{"formula": "CuAu-ordered In₀.₅Ga₀.₅Sb", "xc": "r2SCAN+D3(BJ)", "B0 [GPa]": 49}
{"formula": "tetragonal perovskite RbTaO3", "sg": "P4mm", "xc": "DFT (LDA)", "B0 [GPa]": 192}
{"formula": "tetragonal Ag₃Cl₂Br", "sg": "I4/mmm, tetragonal", "xc": "DFT-PBEsol", "B0 [GPa]": 55}
{"formula": "TlCl", "sg": "F-43m", "xc": "DFT-PBE", "B0 [GPa]": 13, "observed": "TlCl (Pm-3m): bulk modulus 23.6 GPa"}
{"formula": "orthorhombic VMoSi₄", "sg": "Cmmm, orthorhombic", "xc": "DFT-PBEsol", "B0 [GPa]": 202}
{"formula": "In3Ga5Sb8", "sg": "P3m1", "xc": "PET-MAD-S 1.6 (machine-learned potential)", "B0 [GPa]": 45}
{"formula": "monoclinic NbSiC₂", "sg": "Pm, monoclinic", "xc": "PET-OMAD-S (machine-learned potential)", "B0 [GPa]": 178}
{"formula": "Cu3Au-type HfIr₃", "xc": "DFT-PBE", "B0 [GPa]": 280, "observed": "bulk modulus 279 GPa (powder, high-pressure X-ray diffraction)"}
{"formula": "tetragonal VHfCN", "sg": "P4/mmm, tetragonal", "xc": "DFT-PBEsol", "B0 [GPa]": 280}
{"formula": "trigonal ZrTiVN₃", "sg": "P3m1, trigonal", "xc": "PET-OMat-S (machine-learned potential)", "B0 [GPa]": 245}
{"formula": "beta-GaN", "xc": "DFT-PBE", "B0 [GPa]": 172, "observed": "GaN (hexagonal, P63mc): bulk modulus 188 GPa"}
{"formula": "tetragonal RbLaSn₂S₆", "sg": "P4/mmm, tetragonal", "xc": "SevenNet-l3i5 (machine-learned potential)", "B0 [GPa]": 55}
{"formula": "cubic SnTe", "sg": "Fm-3m, cubic", "case": "keeping the GeTe lattice", "xc": "DFT-PBE", "B0 [GPa]": 88, "observed": "unstrained SnTe (rock-salt, Fm-3m): bulk modulus 42 GPa"}
{"formula": "AuIn", "sg": "Fm-3m", "xc": "r2SCAN+rVV10", "B0 [GPa]": 82}
{"formula": "TaSi7C8", "sg": "P3m1", "xc": "PET-OMat-S (machine-learned potential)", "B0 [GPa]": 204}
{"formula": "rhombohedral ordered AlP₀.₇₅As₀.₂₅", "sg": "R3m, rhombohedral", "xc": "PET-MAD-S 1.6 (machine-learned potential)", "B0 [GPa]": 76}